Calculated properties

[HSE] CdVO3 in Pnma, #62: unit-cell parameter a = 14.33 Å, lattice parameter b = 3.566 Å, cell length c = 5.285 Å [observed: a = 14.301, b = 3.598, c = 5.204 Å (diffraction, on the paper's own axes)]
[r²SCAN] In5NAs3Sb in R3m, #160: unit-cell parameter a = 4.222 Å, cell length c = 52.43 Å
[r²SCAN] Mg12PtIn3 in P4/mmm, #123: unit-cell parameter a = 4.382 Å, cell length c = 17.45 Å
[GGA-PBEsol] SmOF in R-3m, #166: unit-cell parameter a = 3.872 Å, cell length c = 19.24 Å, density ρ = 7.393 g/cm3, mean NN distance = 2.337 Å, shortest interatomic contact = 2.275 Å [observed: a = 3.907, c = 19.451 Å (rhombohedral); SmOF (phase not stated): density = 7.17 g/cm³]